First-principles data

crystal; symmetry; theory; calculated band gap [eV]; expt.
Li2SbAsO4F4; P-1; G0W0 with spin-orbit coupling; 5.55; -
magnesium bismuthate (Bi2MgO6); P-31m; r2SCAN meta-GGA; 0.84; Bi2MgO6 (P42/mnm): band gap 1.8 eV (approximate, n-type conducting)
Be5Hg2Mg3F20; Fddd; HSE06 hybrid DFT; 6.18; -
Zr5Ge3; P63/mcm; r2SCAN meta-GGA; 0.00; band gap 0 eV (metallic, no gap)
AlMgLiTeO6; R3; HSE06 hybrid DFT; 5.35; -
Cs3B11CH2; I4mm; HSE06 hybrid DFT; 0.52; -
GaIn6GdSe20; P1; r2SCAN+rVV10; 1.52; -
CuGdGe24Si32P5H; P1; HSE06 hybrid DFT; 0.45; -
Na2NbIO7; Imma; HSE06 hybrid DFT; 4.13; -
Mo6Mg2BiCeO24; P21; HSE06 hybrid DFT; 0.91; -
Pt3Tl2; P63/mmc; r2SCAN meta-GGA; 0.00; Pt3Tl2 (hexagonal Pt3Tl2 type, P63/mmc): band gap 0 eV (metallic, no gap)
Sr17O18; P-6m2; HSE06 hybrid DFT; 3.38; -
Al2Ge2O7; Fdd2; HSE06 hybrid DFT; 5.43; -
ScPt7; Fm-3m; DFT (PBEsol); 0.00; -
FeY3O6; Cmc21; r2SCANh; 3.87; -
RhIn15La15TlO48; P1; HSE06 hybrid DFT; 2.59; -
Te2Se; P63mc; G0W0 with spin-orbit coupling; 0.36; -
In2CoS4; Fd-3m; r2SCAN+rVV10; 0.83; -
MoSr3O6; P21/c; HSE06 hybrid DFT; 3.70; -
SnPbP4N8; Cm; HSE06 hybrid DFT; 3.83; -
lead sulfide (PbS); P63/mmc; HSE06 hybrid DFT; 0.58; PbS (rock salt): band gap 0.4 eV (end member of PbS-SrS alloy series)
Na2Ba4O10; C2/m; HSE06 hybrid DFT; 4.03; -
VK2RbO4; Pnma; HSE06 hybrid DFT; 5.64; -
TiNaRbGeO5; Cmme; HSE06 hybrid DFT; 4.87; -